We ran WC on tetragonal potassium bismuth double tungstate (space group I-4) and found that its calculated smallest direct gap is 3.220 eV.
When HfPb2GeO8 (space group Cmm2) is calculated with r2SCAN meta-GGA, the calculated smallest direct gap is 0.727 eV.
When tetragonal beryllium telluride (space group P4_2/mnm) (at 1 GPa) is calculated with HSE06 hybrid DFT, the calculated smallest direct gap is 2.911 eV. In experiments on BeTe (zinc blende, F-43m) at ambient pressure, the smallest direct gap is 4.1 eV (300 K, optical reflection).
When rhombohedral SSb2Zn (space group R3m) is calculated with HSE06+D3(BJ), the calculated smallest direct gap is 1.350 eV and the harmonic mean of the directional hole effective masses is 0.234 m_0.
We ran HSE06 hybrid DFT on tetragonal Ga2P4SiZn (space group I-42m) and found that its calculated smallest direct gap is 2.178 eV.
When rhombohedral AsInSZn (space group R3m) is calculated with TASK, the calculated smallest direct gap is 1.341 eV.
When orthorhombic Al2InNP2 (space group Imm2) (at 4 GPa) is calculated with r2SCAN+rVV10, the calculated smallest direct gap is 1.446 eV.
When monoclinic AlB2InN4 (space group Pm) is calculated with revPBE0, the calculated smallest direct gap is 4.249 eV.
When monoclinic AlNbO4 (space group C2/m) (+3% uniaxial strain along [010]) is calculated with PBE0+SOC, the calculated smallest direct gap is 6.023 eV.
When Cu2ZnHfS4 (space group I-42m) (+1.6% biaxial strain in the (001) plane, other dimensions held) is calculated with DFT-LDA, the calculated smallest direct gap is 1.085 eV.
When orthorhombic AlIn3P2Sb2 (space group Pmm2) is calculated with HSE06 hybrid DFT, the calculated smallest direct gap is 0.787 eV.
We ran r2SCAN meta-GGA on tetragonal OPYZn (space group P4/nmm) and found that its calculated smallest direct gap is 1.630 eV.
When monoclinic BaCaSr2Te4 (space group P2/m) (+0.5% biaxial strain in the (100) plane) is calculated with HSE06 hybrid DFT, the calculated smallest direct gap is 2.380 eV.
When monoclinic Cd3HgTe6Zn2 (space group Cm) is calculated with HISS, the calculated smallest direct gap is 1.668 eV and the harmonic mean of the directional hole effective masses is 0.248 m_0.
When CdHgSSe (space group Pmm2) is calculated with HSE06 hybrid DFT, the calculated smallest direct gap is 0.859 eV.
When rhombohedral IrKSe2 (space group R3m) is calculated with DFT-LDA, the calculated smallest direct gap is 0.898 eV.
We ran r2SCAN+D3(BJ)-ATM on InGa6Sb7 (space group R3m) and found that its calculated smallest direct gap is 0.177 eV.
We ran HSE06 hybrid DFT on tetragonal AlGaN2 (space group P4/mmm) (at 6 GPa) and found that its calculated smallest direct gap is 3.951 eV.
When rhombohedral GaInSSe (space group R3m) is calculated with r2SCAN+D4, the calculated smallest direct gap is 1.066 eV.
We ran r2SCAN meta-GGA on orthorhombic Al5As2P3 (space group Imm2) and found that its calculated smallest direct gap is 1.674 eV.
We ran PBE0-1/3 on rhombohedral ClF6Na (space group R-3) and found that its calculated smallest direct gap is 5.724 eV.
When orthorhombic zinc zirconate (space group Pnma) is calculated with evGW@r2SCAN, the calculated smallest direct gap is 5.122 eV.
We ran rev-vdW-DF2 on monoclinic SiAs (space group C2/m) (at 6 GPa) and found that its calculated smallest direct gap is 0.548 eV. In experiments on SiAs (C2/m) at ambient pressure, the band gap is 1.45 eV (powder, diffuse reflectance).
When trigonal hafnium molybdate (space group P-3m1) (-2.4% biaxial strain in the (0001) plane) is calculated with HSE06+D3, the calculated smallest direct gap is 4.927 eV, the strain energy is 8.002 meV per atom and the direction-averaged in-plane stress σ_ip (positive for tension) is -3.212 GPa.
We ran HSE06 hybrid DFT on Hf3ZrSe8 (space group P2/m) and found that its calculated smallest direct gap is 0.637 eV.
When YSc5AlN7 (space group R3m) is calculated with HSE06 hybrid DFT, the calculated smallest direct gap is 2.037 eV and the harmonic mean of the directional hole effective masses is 0.393 m_0.
When triclinic Ge3HfO12Sr4 (space group P-1) is calculated with DFT (PBEsol), the calculated smallest direct gap is 2.268 eV.
When tetragonal CGe2Pt3Ti3 (space group I-4m2) is calculated with HSE06 hybrid DFT, the calculated smallest direct gap is 1.360 eV.
When InGa2P2As (space group I-4m2) is calculated with evGW0@r2SCAN, the calculated smallest direct gap is 1.739 eV.
We ran optB88-vdW on monoclinic AsBiSe2Te (space group P2_1/m) (at 3 GPa) and found that its calculated smallest direct gap is 0.168 eV.
We ran HSE06 hybrid DFT on monoclinic BrClFr (space group C2/m) (at 1 GPa) and found that its calculated smallest direct gap is 3.278 eV.
When tetragonal lead(II) titanate (+1.5% shear strain between [110] and [001]) is calculated with N12-SX, the calculated smallest direct gap is 4.220 eV.